Computed values

[HSE06 hybrid DFT] AlPSe2Te2 (space group P1): atomic volume = 31 A^3/atom
[DFT (PBEsol)] Co2P2O7 (space group P21/c) (remark: not the ground state): atomic volume = 11 A^3/atom; vs measured: volume = 10.72 Å³/atom (293 K, diffraction)
[DFT (PBEsol)] ordered V2Al2.5Ga0.5 (space group P-1): atomic volume = 14 A^3/atom
[HSE06 hybrid DFT] Cd2Zn3S5 (space group C2): atomic volume = 22 A^3/atom
[PET-OMAD-S (machine-learned potential)] BaMo3Se3 (space group P63/m): atomic volume = 22 A^3/atom
[DFT (PBEsol)] AsCuSSi (space group R3m): atomic volume = 19 A^3/atom
[PET-OMat-S (machine-learned potential)] Br4Cl2Rb5Tl (space group Cm): atomic volume = 41 A^3/atom
[r2SCAN meta-GGA] Ir5Mo2Pt (space group Amm2): atomic volume = 15 A^3/atom
[HSE06 hybrid DFT] Rb4NaAgLi2Te4 (space group I-42m): atomic volume = 34 A^3/atom
[PET-MAD-S 1.6 (machine-learned potential)] Ag2S4SiZn (space group Fmm2): atomic volume = 21 A^3/atom
[N12] Pb5SrTe6 (space group P-31m): atomic volume = 35 A^3/atom
[PET-MAD-S 1.6 (machine-learned potential)] Al2ScSi (space group I-4m2): atomic volume = 17 A^3/atom